{"formula": "Pt/Re/Ru(0001) surface strained by −1% and held at 170 °C", "xc": "RPBE", "d-band centre [eV]": -3.02, "lowest exchange energy with the second layer [eV]": 0.23, "CO adsorption energy [eV]": -0.872}
{"formula": "hexagonal TbRhP", "sg": "#187", "xc": "DFT-r2SCAN", "remark": "4f moments left out", "net magnetic moment [μB per atom]": 0.00}
{"formula": "hexagonal La3TiSb5", "sg": "#193", "case": "(11-22) surface", "xc": "r2SCAN+rVV10", "surface energy [J/m²]": 0.93}
{"formula": "lithium-doped SnS with a dopant concentration of 10^19 cm⁻³, annealed at 275 °C after growth at 400 °C, an anion share of 1 and a hydrogen partial pressure of 10^−2.5 bar", "xc": "Our DFT code (r2SCAN)", "remark": "hydrogen from H2 or its compound with the anion, whichever gives it the lower chemical potential", "log10 of the holes per cm³": 19.80, "log10 of the solubility per cm³": 20.37, "supersaturation [eV]": -0.318}
{"formula": "KAs4O6Cl", "sg": "P6/mmm", "xc": "optB86b-vdW", "theoretical band gap [eV]": 3.38}
{"formula": "4H-SiC with aluminum and tin doping concentrations of 10^18.7 and 10^20 cm^-3, respectively, grown at 2175 °C, an anion share of 1 and a hydrogen pressure of 10^−1 bar", "xc": "VASP (PBEsol)", "remark": "hydrogen from H2 or its compound with the anion, whichever gives it the lower chemical potential", "log10 of the holes per cm³": 17.99, "log10 of the compensating charge per cm³": 14.94, "supersaturation [eV]": 1.11}
{"formula": "tetragonal LaNiGa3", "sg": "#107", "xc": "DFT-r2SCAN", "density [g/cm³]": 7.21, "energy above competing phases [meV/atom]": -6, "cohesive energy [eV/atom]": 4.09, "states at Fermi level [per eV per atom]": 0.46}
{"formula": "tetragonal SmPdAg2", "sg": "#123", "xc": "DFT-r2SCAN", "remark": "4f moments left out", "net magnetic moment [μB per atom]": 0.00}
{"formula": "orthorhombic Sr2PtH6", "sg": "#64", "xc": "DFT-r2SCAN", "density [g/cm³]": 5.75, "energy above competing phases [meV/atom]": -38, "cohesive energy [eV/atom]": 3.26}
{"formula": "tetragonal LiTe2O4Cl", "sg": "#123", "xc": "r2SCAN+rVV10", "density [g/cm³]": 5.37, "energy above competing phases [meV/atom]": 83, "cohesive energy [eV/atom]": 3.71}
{"formula": "orthorhombic La2Au", "sg": "#62", "xc": "DFT-PBE", "density [g/cm³]": 8.53, "energy above competing phases [meV/atom]": -12, "cohesive energy [eV/atom]": 4.40, "states at Fermi level [per eV per atom]": 1.03}
{"formula": "rhombohedral ordered ZnGa0.5Al1.5O4", "sg": "#166", "xc": "DD-r2SCANH with spin-orbit coupling", "theoretical band gap [eV]": 7.16}
{"formula": "YbAu4", "sg": "I4/m", "expt.": "volume = 18.13 Å³/atom (diffraction)", "xc": "r2SCAN+rVV10", "volume [Å³ per atom]": 18.7}
{"formula": "rhombohedral yttrium oxyfluoride", "sg": "#166", "expt.": "band gap = 7.2 eV (powder)", "xc": "DD-r2SCANH with spin-orbit coupling", "theoretical band gap [eV]": 8.25}
{"formula": "monoclinic cesium tetraiodozincate (Cs2ZnI4)", "sg": "#11", "xc": "DFT-HSE06", "theoretical band gap [eV]": 4.18}
{"formula": "tetragonal Ir3In2Ga2", "sg": "#123", "case": "(001) surface", "xc": "DFT-r2SCAN", "surface energy [J/m²]": 1.11}
{"formula": "cubic Mg4Rh7P6", "sg": "#229", "xc": "DFT-r2SCAN", "theoretical band gap [eV]": 0.00}
{"formula": "rhodium(III) oxide(II)", "xc": "DFT-HSE06", "bulk modulus in HSE06 [GPa]": 271, "shear modulus in HSE06 [GPa]": 141, "Young's modulus in HSE06 [GPa]": 361}
{"formula": "rhombohedral K2CuInCl6", "sg": "#146", "xc": "rev-vdW-DF2", "density [g/cm³]": 2.94, "energy above competing phases [meV/atom]": 29}
{"formula": "hexagonal Mg2In", "sg": "#189", "xc": "DFT-r2SCAN", "density [g/cm³]": 4.00, "energy above competing phases [meV/atom]": -7, "cohesive energy [eV/atom]": 2.07, "states at Fermi level [per eV per atom]": 0.32}
{"formula": "zinc-doped GaP with a dopant concentration of 10^16.8 cm⁻³, annealed at 500 °C after growth at 850 °C, an anion share of 0.25 and a hydrogen partial pressure of 10^−2 bar", "xc": "HSE (33% exact exchange) defect energies in mass action", "remark": "an upper limit", "log10 of the compensating charge per cm³": 12}
{"formula": "tetragonal ordered Ba0.25Sr0.75Al2", "sg": "#99", "xc": "DFT-r2SCAN", "formation energy [eV per atom]": -0.28}
{"formula": "tetragonal Rb2Yb5Si12", "sg": "#115", "xc": "r2SCAN+rVV10", "net magnetic moment [μB per atom]": 0.00}
{"formula": "monoclinic HgSeSO7", "sg": "#7", "xc": "HSE06+D3", "volume [Å³ per atom]": 14.3}
{"formula": "orthorhombic TiNbPd8", "sg": "#38", "xc": "DFT-r2SCAN", "net magnetic moment [μB per atom]": 0.00}
{"formula": "cubic ThNH", "sg": "#216", "case": "(331) surface", "xc": "r2SCAN+rVV10", "remark": "may be polar", "surface energy [J/m²]": 1.57}
{"formula": "tetragonal UCoGe3", "sg": "#107", "xc": "DFT-r2SCAN", "density [g/cm³]": 9.66, "energy above competing phases [meV/atom]": 16, "cohesive energy [eV/atom]": 4.68, "states at Fermi level [per eV per atom]": 0.41}
{"formula": "−2%-strained Si(111) terminated with Br, CCH and CH3 in a 1:1:1 ratio", "xc": "DFT-PBEsol", "grafting energy [eV per site]": -0.186}
{"formula": "LuAP perovskite", "case": "(001) surface", "xc": "r2SCAN+rVV10", "surface energy [J/m²]": 2.14}
{"formula": "Pd/Rh(111) overlayer system at 180 °C with +1.5% applied strain", "xc": "Our DFT code (PBE)", "d-band centre [eV]": -2.17, "lowest exchange energy with the second layer [eV]": 0.42, "CO adsorption energy [eV]": -1.59, "M-CO stretch of atop CO [cm⁻¹]": 438}
{"formula": "GaN: the GaN(10−10) surface with 2 N and 4 H added, structure 03b19a", "xc": "DFT-r2SCAN", "energy from the start [eV]": -1.36}
{"formula": "ScHf2S6", "sg": "R-3m", "xc": "DFT-r2SCAN", "density [g/cm³]": 4.73, "energy above competing phases [meV/atom]": 141, "cohesive energy [eV/atom]": 5.51, "states at Fermi level [per eV per atom]": 0.23}